Calculated properties

Compound	Space group	System	Functional	Remark	Result	experiment
BiSbAs2O10	P-1, #2	neutral oxygen vacancy (VO) (site 3 of 5), 28-atom host supercell	DFT-PBEsol	doubtful	calculated largest spacing between adjacent energy levels near the Fermi level 0.912 eV	-
orthorhombic LaScO3	Pnma	-	DFT-PBEsol	-	calculated largest spacing between adjacent energy levels near the Fermi level 3.934 eV; calculated energy gap between occupied and unoccupied states 3.934 eV	band gap 6.0 eV (onset of optical conductivity)
ZrHfGe2O8	I-4, #82	niobium-for-germanium substitution (NbGe) (site 1 of 2), 1-in-4 replacement	HSE06@PBE	-	calculated largest spacing between adjacent energy levels near the Fermi level 3.882 eV; calculated energy gap between occupied and unoccupied states 1.318 eV; total magnetic moment per cell 1 μ_B; largest on-site spin moment 0.650 μ_B	-
cubic cesium hexaiodozirconate	-	barium-for-cesium substitution (BaCs), doped with 12.5% barium	DFT-HSE06	-	calculated largest spacing between adjacent energy levels near the Fermi level 2.024 eV; total magnetic moment per cell 1 μ_B; largest on-site spin moment 0.350 μ_B	-
lithium indium ditelluride	P3m1, #156	-	r2SCAN0	-	calculated largest spacing between adjacent energy levels near the Fermi level 1.560 eV; calculated energy gap between occupied and unoccupied states 1.560 eV	LiInTe2 (tetragonal, I-42d): band gap 1.5 eV (direct)
diarsenic triselenide	-	neutral arsenic vacancy (VAs) (3-fold site) in a sheet, 30-atom host supercell	DFT-r2SCAN	-	calculated largest spacing between adjacent energy levels near the Fermi level 0.889 eV; calculated energy gap between occupied and unoccupied states 0.000 eV	-
c-elemental silicon	-	-	DFT-HSE06	-	calculated largest spacing between adjacent energy levels near the Fermi level 1.331 eV; calculated energy gap between occupied and unoccupied states 1.331 eV	band gap 1.12 eV (diamond structure)
BiSb3Te6	P1, #1	neutral antimony vacancy (VSb) (site 3 of 3), 30-atom host supercell	PBE+D3(BJ)	-	calculated largest spacing between adjacent energy levels near the Fermi level 0.307 eV; calculated energy gap between occupied and unoccupied states 0.000 eV	undoped BiSb3Te6 (alloy, R-3m): band gap 0.17 eV (FTIR absorption edge)